DFT results

Compound, Space group, Case, Method, Remark, Result, lab value
monoclinic CoIrGeSi, P21, "+2% uniaxial strain along [001], other dimensions held", DFT (PBEsol), "doubtful: the average over energy may be far from the value at the Fermi level itself, and can even change the other way", mean density of states in a window of roughly ±0.2 eV centred on EF 0.341 states/eV per atom, -
LaPdCu4, R3m, at 3 GPa, DFT (PBEsol), -, mean density of states in a window of roughly ±0.2 eV centred on EF 0.498 states/eV per atom, -
rhombohedral Zr2Hf2C3N, R3m, +3% uniaxial strain along [0001], DFT (PBEsol), -, mean density of states in a window of roughly ±0.2 eV centred on EF 0.174 states/eV per atom; elastic strain energy 14.30 meV per atom; uniaxial tensile stress (negative in compression) 12.64 GPa, -
cubic double perovskite strontium chromium rhenium oxide, -, -1.5% biaxial strain in the (111) plane, DFT (PBE), doubtful, mean density of states in a window of roughly ±0.2 eV centred on EF 0.247 states/eV per atom; electron spin polarization in an energy window around EF -99.87 %; maximum local spin moment 2.299 μB; elastic strain energy 5.565 meV per atom; average in-plane stress (tensile positive) -4.708 GPa, -
monoclinic GaSb3Se2Te4, Cm, -, PBE+D3(BJ), "doubtful: the cells may differ in a second way, such as a distortion that only some of them made, so their differences needn't come from the stated change", mean density of states in a window of roughly ±0.2 eV centred on EF 0.184 states/eV per atom, -
beta-brass (ZnCu), Pm-3m, -1.2% biaxial strain in the (110) plane, DFT (PBE), -, mean density of states in a window of roughly ±0.2 eV centred on EF 0.249 states/eV per atom; mean Fermi speed 12.91 10⁵ m/s; elastic strain energy 2.457 meV per atom; average in-plane stress (tensile positive) -2.645 GPa, -
γ-nickel, -, -, DFT (PBEsol), -, mean density of states in a window of roughly ±0.2 eV centred on EF 1.630 states/eV per atom; mean Fermi speed 2.920 10⁵ m/s; electron spin polarization in an energy window around EF -79.28 %; maximum local spin moment 0.659 μB; polarization-averaged intraband plasma energy 7.363 eV; (ρλ)_avg over directions 3.862 10⁻¹⁶ Ω m², "ordered moment 0.62 μB (for Ni, neutron scattering), plasma energy 4.88 eV (Drude fit by eye to infrared optical constants); Ni (Fm-3m): product of resistivity and mean free path 18.3 10⁻¹⁶ Ω m² (film, 295 K, by Fuchs' model, Fuchs-Sondheimer fit of resistivity against thickness)"
rhombohedral Hf2Si3C4Ge, R3m, -, DFT-LDA, -, mean density of states in a window of roughly ±0.2 eV centred on EF 0.167 states/eV per atom, -